{"formula": "Na5NiF8", "sg": "C2/m, No. 12", "xc": "r²SCAN", "net moment [μB per atom]": 0.21}
{"formula": "CdSnO2", "sg": "Imma", "xc": "LDA", "mean electron mass [electron masses]": 0.75}
{"formula": "FeSbAsS", "sg": "P4/nmm, No. 129", "xc": "GGA-PBE", "density of states within about 0.2 eV of the Fermi level [states/eV per atom]": 0.633, "spin polarisation near the Fermi level [%]": -38.56, "largest spin moment on one atom [μB]": 1.988}
{"formula": "tetragonal WSi2", "sg": "I4/mmm", "case": "-1.2% uniaxial strain along [110]", "lab value": "unstrained WSi2 (tetragonal, I4/mmm): a = 3.211 Å, density 9.857 g/cm³", "xc": "GGA-PBEsol", "lattice constant a [Å]": 3.187, "lattice constant c [Å]": 7.836, "density [g/cm³]": 10.02, "mean distance to the nearest neighbour [Å]": 2.588, "shortest distance from Si to its first shell of neighbours [Å]": 2.588, "longest distance from Si to its first shell of neighbours [Å]": 2.625}
{"formula": "NbCo5O8", "sg": "R-3m, No. 166", "xc": "r²SCAN", "largest spin moment on one atom [μB]": 2.690}
{"formula": "Mo3ReS8", "sg": "P-6m2, No. 187", "case": "P = 1.5 GPa", "xc": "r²SCAN", "density of states within about 0.4 eV of the Fermi level [states/eV per atom]": 0.248}
{"formula": "germanium-IV", "lab value": "density 5846 kg/m³ (δ, cubic, metastable, decompressed from high pressure), a = 6.932 Å", "xc": "GGA-PBEsol", "density [g/cm³]": 5.750, "mean distance to the nearest neighbour [Å]": 2.456, "lattice constant a [Å]": 6.949, "shortest distance from Ge to another atom [Å]": 2.456}
{"formula": "LaScAl2O6", "sg": "R32, No. 155", "xc": "GGA-PBE", "calculated smallest direct gap [eV]": 3.776}
{"formula": "baddeleyite-type titanium dioxide", "case": "+3% isotropic strain within the (100) plane", "lab value": "unstrained TiO2 (anatase, I41/amd): smallest direct gap 3.98 eV (experiment quoted from earlier work)", "xc": "GGA-PBEsol", "calculated smallest direct gap [eV]": 2.298}
{"formula": "Y2Fe14Ga3C2", "sg": "C2/m, No. 12", "xc": "GGA-PBE", "largest spin moment on one atom [μB]": 2.440}
{"formula": "MgSe2", "sg": "P63/mmc, No. 194", "xc": "GGA-PBEsol", "volume [Å³ per atom]": 24.5}
{"formula": "Pb2ZrSnO6", "sg": "P4/mmm, No. 123", "case": "P = 4 GPa", "xc": "r²SCAN", "volume [Å³ per atom]": 13.7}